Simulation summary

Within DFT-r2SCAN, the (331) surface of C15 LaRh2 [Fd-3m] is found to have an E$_{surf}$ of 1.60 J m⁻².

PbCuOBr [P2$_{1}$/m] was studied in rev-vdW-DF2, where its formation energy equals -0.73 eV per atom.

IrTaO$_{4}$ [I4$_{1}$md] was studied in DFT-r2SCAN, where its total magnetic moment per atom equals 0.00 μB per atom.

KYS$_{2}$ [R$\bar{3}$m] was studied in DFT-HSE06, where its theoretical energy band gap equals 3.29 eV. When KYS2 (R-3m) is measured, the optical gap is 4.01 eV (at room temperature, from photoluminescence excitation spectra, on an Eu-doped single crystal).

Within DFT-r2SCAN, LiY2O2N [P-3m1] (face: (0 0 1)) is found to have a Wulff-shape surface energy Σγ_hkl A$_{hkl}$/ΣA_hkl of 0.83 J m⁻², a Wulff area ratio A$_{hkl}$/A$_{total}$ for the dominant form of 62 %, an equilibrium crystal shape (ECS) flatness of 1.69, an elongation of the Wulff shape of 1, a sphericity of the equilibrium crystal shape of 0.82 and a formation energy ΔE$_{f}$ for a 5 nm crystallite of -2.595 eV per atom.

Within G0W0 from r2SCAN, BaBe$_{3}$O$_{4}$ [P$\bar{6}$2c] is found to have a lowest direct E$_{g}$^QP (G0W0 from r2SCAN) of 6.85 eV and an offset of the smallest direct gap above the band gap in G0W0 starting from r2SCAN of 0.11 eV.

Within DFT-r2SCAN, ScNi$_{2}$Ge$_{2}$Si [I4/mmm] is found to have a total magnetic moment per atom of 0.00 μB per atom.

Within DFT-r2SCAN, PaAu$_{2}$Al [Fm$\bar{3}$m] is found to have a density of 13.34 g/cm3, a decomposition energy ΔE$_{d}$ (compound minus competing phases) of 115 meV/atom, a cohesive energy of 4.65 eV per atom and a DOS at the Fermi level of 0.54 per eV per atom.

Cs$_{2}$SnO$_{2}$ [P2$_{1}$/c] was studied in DFT-HSE06, where its theoretical min. direct gap equals 2.81 eV.

HfO2: polar orthorhombic HfO2 with 1 C and 1 Zr added, and 1 Hf and 2 O removed, in charge state +2, structure ec8e1d was studied in PBEsol, where its energy relative to the starting structure equals 0.52 eV.

Within DFT-r2SCAN, the C15 NaPt$_{2}$ (111) surface [Fd$\bar{3}$m] is found to have a vacuum work function of 3.38 eV.

Within DFT-r2SCAN, K$_{2}$Zn$_{3}$O$_{4}$ [C2/c] is found to have a volume of 14.5 Å³/atom.